With r²SCAN, we obtain for RbNa2As in Fm-3m a static dielectric constant of 17.4.
Calculations on RbNaCu6S4 in Cm with r²SCAN yield a density of 4.90 g/cm³, an energy above competing phases of 37 meV/atom and a cohesive energy of 3.62 eV/atom.
With PBE, we obtain for Ru7Mg4As6 in Im-3m a density of 7.79 g/cm³, a cohesive energy of 4.53 eV/atom and a states at Fermi level of 0.85 per eV per atom.
Calculations on Ni3Th3Sb4 in I-43d with r2SCAN with spin-orbit coupling yield a spin splitting at the valence edge in r2SCAN of 2 meV, a spin splitting at the conduction edge in r2SCAN of 0.000 meV and a valley splitting of the valence edge in r2SCAN of 2 meV.
Calculations on Ni3LiC in Pm-3m with PBE yield a magnetic moment of 0.12 μB per atom.
Calculations on KLuS2 (potassium lutetium sulfide) in R-3m with HSE06 yield a volume of 25.0 Å³ per atom. In the lab, it shows a volume of 24.61 Å³/atom (301 K, diffraction).
With a learned potential, which relaxed it where DFT didn't, we obtain for KTlAl2O4 in R-3 a volume, as a learned potential alone relaxes it of 14.31 Å³ per atom, a formation energy, as a learned potential alone relaxes it of -2.654 eV per atom and an energy above rivals, as a learned potential alone relaxes it of 19 meV per atom.
Calculations on Cu2Mg2O5 in P-1 with r2SCAN+rVV10 yield a largest atomic moment of 1.01 μB, a magnetisation of 0.00 T and a lead of parallel spins over the best other order of -8 meV per magnetic atom.